CuIn3Sb2Te2 (P-4m2, tetragonal) / PBEsol (remark: without LO-TO splitting) / maximum zone-center phonon frequency (no LO-TO splitting): 181 1/cm
BeHg2Zn2Se5 (I-4m2) / PET-OMAD-S (machine-learned potential) (remark: without LO-TO splitting) / maximum zone-center phonon frequency (no LO-TO splitting): 473 1/cm
Cd2HgSeTe2 (Imm2, orthorhombic) / PBEsol (remark: without LO-TO splitting) / maximum zone-center phonon frequency (no LO-TO splitting): 170 1/cm
Fr2KH3 (I4/mmm) / PET-MAD-S 1.6 (machine-learned potential) / incompressibility: 13 GPa
Cd7S6Se (R3m, rhombohedral) / PET-OMAD-S+D3(BJ) (machine-learned potential) / C44: 12.79 GPa / νH: 0.390 / isotropic aggregate VP: 4.032 km s⁻¹ / transverse acoustic velocity vT in polycrystalline form: 1.710 km s⁻¹ / θD from the mean sound velocity: 198.2 K
NaGaH4 (Cmcm, orthorhombic) / optB88-vdW / cell volume per atom: 12.9 Å³ per atom; vs experiment: volume 13.32 Å³/atom (diffraction)
Ni5GeAs (P4/mmm, tetragonal) / BEEF-vdW / formation energy: -0.24 eV per atom
TaMn4Ru (F-43m), -2% biaxial strain in the (111) plane / HSE06 / near-Fermi-level density of states (DOS, window half-width ≈ 0.2 eV): 0.478 states/eV per atom / energy difference ΔE with respect to the unstrained lattice: 16.04 meV atom⁻¹ / direction-averaged in-plane stress σip (positive for tension): -10.87 GPa